Compound	Symmetry	System	Functional	Remark	Highest-frequency Γ mode without LO–TO splitting [cm^-1]	measured
CaCuBN	P4/nmm	-	DFT-PBEsol	without LO-TO splitting	1360	-
ZrAgZn2	Fm-3m	-	DFT-r2SCAN	without LO-TO splitting	212	-
FeSb2 (iron diantimonide)	I4/mcm, tetragonal	lattice parameters set to FeBi2 values	DFT-PBEsol	without LO-TO splitting	108	unstrained FeSb2 (orthorhombic Pnnm): highest zone-centre phonon 269.1 cm⁻¹ (single crystal, 295 K, infrared reflectance)
Sc2HfIr2	P-3m1, trigonal	uniaxial strain ∥ [11-20]: +2.25%	PET-MAD-S 1.6 (machine-learned potential)	without LO-TO splitting	250	-